Benchmark for cubic perovskite KZnF3 (Pm-3m)

Bulk modulus: calculated: GGA-PBE 70 GPa | lab: 77.6 GPa (from measured elastic constants)
Highest zone-center phonon (calculated without LO-TO splitting): calculated: r²SCAN 425.4 cm⁻¹; GGA-PBE 376 cm⁻¹; PBEsol+D3(BJ) 443 cm⁻¹ | lab: 408.1 cm⁻¹ (single crystal, infrared reflectivity at room temperature); 440 cm⁻¹ (cubic perovskite, highest of three infrared-active f1u modes, infrared absorption)
Shear modulus: calculated: GGA-PBE 33 GPa | lab: 39.2 GPa (Voigt average of measured elastic constants)